Simulation summary

TaTe2 [No. 11] | r²SCAN+D4 | formation energy per atom: -0.4 eV per atom
Co2ThP2 [No. 129] | DFT-r2SCAN | formation energy per atom: -1.0 eV per atom
Ta6Zr3C8 [No. 162] | DFT-r2SCAN | formation energy per atom: -0.9 eV per atom
α-Mg2GeO4 | r²SCAN+rVV10 | formation energy per atom: -2.6 eV per atom
MgBaPF [No. 129] | DFT-r2SCAN | formation energy per atom: -2.3 eV per atom
Zr2La2O7 pyrochlore | BEEF-vdW | formation energy per atom: -3.5 eV per atom; vs experimental value: formation enthalpy -4102 kJ/mol (powder, 298 K, high-temperature oxide melt drop solution calorimetry)
Sr2XeF8 [No. 128] | r²SCAN+rVV10 | formation energy per atom: -2.4 eV per atom
L12 Rh3Nb, no spin | DFT-r2SCAN | formation energy per atom: -0.6 eV per atom
Si4B4O7N4H2 [C2] | DFT-r2SCAN | formation energy per atom: -2.0 eV per atom
In4Ni7 [No. 194] | DFT-r2SCAN | formation energy per atom: -0.1 eV per atom
Bi(TeO3)Cl [Pnma] | r²SCAN+D4 | formation energy per atom: -1.3 eV per atom
Al2MoTiSi2 [No. 38] | DFT-r2SCAN | formation energy per atom: -0.4 eV per atom
AgGe3Te4 [No. 6] | r²SCAN+rVV10 | formation energy per atom: 0.0 eV per atom
CuTa2O6 [P1] | DFT-r2SCAN | formation energy per atom: -2.5 eV per atom
YLiC3Te2 [No. 11] | DFT-r2SCAN | formation energy per atom: -0.8 eV per atom
AuBaH [No. 129] | DFT-r2SCAN | formation energy per atom: -0.6 eV per atom
TiO2 [No. 61] | DFT-r2SCAN | formation energy per atom: -3.3 eV per atom; vs experimental value: TiO2 (phase not stated): formation enthalpy -944.7 kJ/mol (298 K)
Ga2BeN2 [No. 8] | DFT-r2SCAN | formation energy per atom: -0.5 eV per atom
Ru2CaO6 [No. 162] | DFT-r2SCAN | formation energy per atom: -1.7 eV per atom
ordered Ta1.5Nb0.5Si [No. 65] | DFT-PBEsol | formation energy per atom: -0.6 eV per atom
Pd4LaBaRa2 [No. 11] | DFT-r2SCAN | formation energy per atom: -0.6 eV per atom
AgSb2O6 [No. 12] | DFT-r2SCAN | formation energy per atom: -1.2 eV per atom
W19KN30 [No. 174] | DFT-r2SCAN | formation energy per atom: -0.5 eV per atom
Sc2Ba2O5 [No. 7] | DFT-r2SCAN | formation energy per atom: -3.4 eV per atom